Computed values

Task: estimate the PBE+U result for FeAg2F5 [I4_1/amd].
Answer: maximum spin magnetic moment on a single atom 4.310 μB

Q: What does LDA give for MoIrO5 [Amm2] ((001) in-plane biaxial strain of +2.4%)?
A: The mean density of states in a window of roughly ±0.2 eV centred on EF is 0.303 states/eV per atom, the total energy per atom referenced to zero strain is 26.28 meV atom⁻¹ and the mean biaxial stress (tension positive) is 12.98 GPa.

Q: What does PBE give for InBPAs [P3m1]?
A: The mean density of states in a window of roughly ±0.4 eV centred on EF is 0.383 states/eV per atom.

Q: What does GFN1-xTB (tight binding) give for TiO2 [Pnma] (remark: doubtful: it relaxed to a cell whose proportions differ from the given one's by over 8%)?
A: The cell volume per atom is 14.8 Å^3/atom.
Experimentally, TiO2 (P42/mnm) has a volume of 10.41 Å³/atom (diffraction).

Q: What does PBE give for a 2D slab of HAlO2 (uniaxial ΔL/L0 = +2.4% along the in-plane direction orthogonal to a shortest lattice vector)?
A: The theoretical Eg is 4.33 eV.

Q: What does PBE+D3 give for Ca5OS4 [I4/mmm]?
A: The enthalpy of formation is -2.35 eV atom⁻¹.

Q: What does LDA give for ordered Mg0.5Hg0.5Br2 [P-4m2] (fixed MgHgCl4 cell)?
A: The theoretical Eg is 1.60 eV.

Q: What does PBE give for MoReO6 [Cmmm] ((100) in-plane biaxial strain of -1.5%)?
A: The unit cell dimension a is 7.431 Å, the b-axis lattice constant is 12.63 Å, the unit cell dimension c is 7.476 Å, the volumetric mass density is 5.370 g/cm3, the avg. NN distance rNN is 1.872 Å and the distance from molybdenum to the closest atom in its first coordination shell is 1.877 Å.

Task: estimate the PBEsol result for InBBi2 [R3m].
Answer: mean density of states in a window of roughly ±0.2 eV centred on EF 0.500 states/eV per atom

Q: What does LDA give for ordered Cd0.5Zn0.5S [P3m1]?
A: The directionally averaged hole effective mass (harmonic mean) is 0.397 m_0.

Task: estimate the PBE+U result for Sr2EuI6 [C2/c].
Answer: cell volume per atom 45.7 Å^3/atom

Task: estimate the PBEsol result for TiMg2SiO6 [R3].
Answer: incompressibility 186 GPa

Q: What does PET-OMat-S+D3(BJ) (machine-learned potential) give for CdZnO2 [P3m1] (+1.5% biaxial strain in the (0001) plane, other dimensions held)?
A: The total energy per atom referenced to zero strain is 4.287 meV atom⁻¹ and the mean biaxial stress (tension positive) is 3.107 GPa.

Q: What does SevenNet-0 (machine-learned potential) give for GaY3N4 [R-3m]?
A: The G_VRH is 43.96 GPa, the VRH-averaged elastic modulus E is 120.6 GPa, the C11 is 228.7 GPa, the C12 is 141.1 GPa, the C13 is 102.4 GPa and the C33 is 258.2 GPa.

Q: What does PBEsol give for InNbO4 [Cmmm]?
A: The enthalpy of formation is -2.30 eV atom⁻¹.

Task: estimate the r2SCAN result for Pt2IrPd3Ge3 [Pm] ((010) in-plane biaxial strain of +1.5%) (remark: doubtful).
Answer: total energy per atom referenced to zero strain 3.917 meV atom⁻¹

Task: estimate the PET-OMat-S (machine-learned potential) result for B2 MnAu (remark: not the ground state).
Answer: G_VRH 27.62 GPa, VRH-averaged elastic modulus E 76.15 GPa, C11 112.8 GPa, C12 100.0 GPa, C44 64.77 GPa and ν_VRH 0.378

Q: What does r2SCAN give for KLaSiS4 [P21/m] (+2.4% biaxial strain in the (001) plane)?
A: The maximum distance from Si to its first-shell neighbors is 2.132 Å and the strain component in the direction normal to (001) is -1.361 %.

Task: estimate the PBE result for Ca2SrF6 [I4/mmm].
Answer: incompressibility 73 GPa

Task: estimate the PBEsol result for MnCaSbBr [Pmm2] (remark: not the ground state).
Answer: cell volume per atom 27.4 Å^3/atom

Q: What does EAM (force field) give for WZr [Cmmm]?
A: The G_VRH is 53.90 GPa, the VRH-averaged elastic modulus E is 146.3 GPa, the ν_VRH is 0.357, the polycrystalline longitudinal sound velocity is 4.440 km/s, the transverse elastic wave velocity in the polycrystal is 2.092 km/s and the Debye temperature ΘD from the average sound velocity is 264.8 K.

Q: What does PBEsol give for AgZr2 [I4/mmm] (external pressure of 4.5 GPa)?
A: The basal-plane ρλ is 13.05 10⁻¹⁶ Ω m² and the c-axis resistivity–mean free path product is 11.30 10⁻¹⁶ Ω m².

Task: estimate the PET-OMat-S (machine-learned potential) result for tetragonal WSi2 [I4/mmm].
Answer: softest optical mode frequency at q = 0 (negative if unstable) 254.8 1/cm

Task: estimate the PBE result for ZnPbSeTe [P3m1].
Answer: theoretical Eg 0.70 eV

Q: What does r2SCAN give for MnB2 [P6/mmm] (at 20 GPa)?
A: The magnetic moment per atom is 0.00 Bohr magnetons per atom.
In experiments on MnB2 (P6/mmm) at ambient pressure, the saturation moment per atom is 0.19 μB (per Mn atom, corrected for Mn3B4 impurity).

Q: What does PBEsol give for Cd2MnZnTe4 [Cm] (+2% uniaxial strain along [100])?
A: The magnetic moment per atom is 0.62 Bohr magnetons per atom.

Q: What does PBE give for TaNbO5 [Pmm2] (-1% uniaxial strain along [001])?
A: The directionally averaged hole effective mass (harmonic mean) is 1.849 m_0, the total energy per atom referenced to zero strain is 1.232 meV atom⁻¹ and the σ_uniaxial (tensile > 0) is -2.659 GPa.

Task: estimate the r2SCAN result for AlNiF5 [C2/m] ((001) in-plane biaxial strain of +0.8%).
Answer: maximum spin magnetic moment on a single atom 1.802 μB

Task: estimate the r2SCAN+D3(BJ) result for CuSe2O5 [C2/c] ((010) in-plane biaxial strain of -0.75%) (remark: not the ground state).
Answer: unit cell dimension a 12.17 Å, b-axis lattice constant 4.938 Å, unit cell dimension c 7.736 Å, volumetric mass density 4.661 g/cm3, avg. NN distance rNN 1.733 Å and distance from selenium to the closest atom in its first coordination shell 1.677 Å
As measured, CuSe2O5 (C2/c) has a = 12.387, b = 4.87, c = 7.992 Å (X-ray structure refinement, on the paper's own axes).

Task: estimate the PBE result for Pt6GeSi2 [P-62m] ((0001)-plane biaxial strain: +2%, cell clamped out of plane).
Answer: mean density of states in a window of roughly ±0.2 eV centred on EF 0.225 states/eV per atom and mean biaxial stress (tension positive) 6.956 GPa

Task: estimate the MACE-MPA-0 (machine-learned potential) result for AlGa5N6 [R3] (remark: without LO-TO splitting).
Answer: highest Γ-point phonon frequency 671 1/cm

Task: estimate the PBEsol result for SnS [P-6m2].
Answer: mean density of states in a window of roughly ±0.2 eV centred on EF 0.257 states/eV per atom, mean Fermi speed 7.152 10⁵ m/s, G_VRH 14.96 GPa, VRH-averaged elastic modulus E 40.92 GPa, C11 51.30 GPa and C12 37.80 GPa
When SnS (Pnma) is measured, the shear modulus is 14.5 GPa (ultrasonic pulse echo) and the Young's modulus is 39.6 GPa (ultrasonic pulse echo).